Computed values

We ran r²SCAN on tetragonal V<sub>2</sub>Ir<sub>3</sub>Ag in P4/mmm, #123 and found that its electronic density of states near the Fermi level (within about 0.2 eV) is 1.008 states/eV per atom.

We ran HSE on tetragonal Pt<sub>4</sub>Se in P-42<sub>1</sub>c, #114 (remark: doubtful: the average over energy may be far from the value at the Fermi level itself, and can even change the other way) and found that its electronic density of states near the Fermi level (within about 0.2 eV) is 0.326 states/eV per atom.

We ran LAK on rhombohedral Rh<sub>4</sub>CuAl<sub>3</sub> in R-3m, #166 and found that its electronic density of states near the Fermi level (within about 0.2 eV) is 0.340 states/eV per atom.

We ran DFT-LDA on trigonal CaMn<sub>2</sub>Sb<sub>2</sub> in P-3m1, #164 (+1% biaxial strain in the (0001) plane) (remark: not the ground state) and found that its electronic density of states near the Fermi level (within about 0.2 eV) is 1.298 states/eV per atom, its spin polarisation in the vicinity of the Fermi level is -52.34 % and its maximum local spin moment is 3.694 μB. When unstrained CaMn2Sb2 (P-3m1) is measured, the ordered moment is 3.46 μB (for Mn, neutron diffraction).

We ran HSE on orthorhombic MgZr<sub>3</sub>Ir<sub>2</sub>NiZn<sub>2</sub> in Amm2, #38 and found that its electronic density of states near the Fermi level (within about 0.2 eV) is 0.539 states/eV per atom.

When cubic BeFe<sub>2</sub>Si in Fm-3m, #225 is calculated with DFT-LDA, the electronic density of states near the Fermi level (within about 0.2 eV) is 1.081 states/eV per atom, the average band velocity magnitude at E<sub>F</sub> is 3.383 10⁵ m/s and the maximum local spin moment is 0.000 μB.

When Sc2SbSe in R-3m is calculated with r²SCAN, the electronic density of states near the Fermi level (within about 0.2 eV) is 0.454 states/eV per atom and the average band velocity magnitude at E<sub>F</sub> is 5.144 10⁵ m/s.

When hexagonal TiMoS<sub>2</sub>Te<sub>2</sub> in P-6m2, #187 (+1.5% biaxial strain in the (0001) plane) is calculated with DFT-LDA (remark: doubtful: the smearing may have much effect on the result), the electronic density of states near the Fermi level (within about 0.2 eV) is 0.638 states/eV per atom and the maximum local spin moment is 0.000 μB.

We ran MS-B86bl on Ta7Fe in Im-3m and found that its electronic density of states near the Fermi level (within about 0.2 eV) is 1.153 states/eV per atom.

When monoclinic Ni<sub>2</sub>CuTe<sub>6</sub> in C2/m, #12 is calculated with HSE03, the electronic density of states near the Fermi level (within about 0.2 eV) is 0.481 states/eV per atom.

We ran mBEEF on monoclinic Fe<sub>3</sub>CoPd<sub>4</sub> in C2/m, #12 and found that its electronic density of states near the Fermi level (within about 0.2 eV) is 0.472 states/eV per atom, its spin polarisation in the vicinity of the Fermi level is -43.99 % and its maximum local spin moment is 3.260 μB.

We ran GGA-PBEsol on tetragonal RbNaLiNiO<sub>2</sub> in I-4m2, #119 and found that its electronic density of states near the Fermi level (within about 0.2 eV) is 0.762 states/eV per atom, its spin polarisation in the vicinity of the Fermi level is -100 % and its maximum local spin moment is 0.740 μB.

We ran HISS+SOC on orthorhombic Sc<sub>6</sub>TeSe in Amm2, #38 (+3% biaxial strain in the (001) plane, other dimensions held) (remark: doubtful: the average over energy may be far from the value at the Fermi level itself, and can even change the other way) and found that its electronic density of states near the Fermi level (within about 0.2 eV) is 0.841 states/eV per atom.

When Pt2NiCu3 in C2/m is calculated with r²SCAN, the electronic density of states near the Fermi level (within about 0.2 eV) is 0.556 states/eV per atom, the modulus of rigidity (Hill average) is 76.00 GPa, the E<sub>Hill</sub> is 203.4 GPa, the Poisson's ratio ν<sub>H</sub> in the Hill approximation is 0.338, the polycrystalline P-wave velocity is 4.728 km s⁻¹ and the aggregate shear-wave velocity V<sub>S</sub> is 2.337 km s⁻¹.

When Ta5Cr2 in R-3m (on the lattice of Ta5Mo2) is calculated with GGA-PBEsol, the electronic density of states near the Fermi level (within about 0.2 eV) is 1.172 states/eV per atom.

We ran r²SCAN on tetragonal Zr<sub>4</sub>PdNi in I422, #97 and found that its electronic density of states near the Fermi level (within about 0.2 eV) is 1.019 states/eV per atom, its modulus of rigidity (Hill average) is 11.20 GPa, its E<sub>Hill</sub> is 32.63 GPa, its c<sub>11</sub> is 168.6 GPa, its c<sub>12</sub> is 135.0 GPa and its c<sub>13</sub> is 90.12 GPa.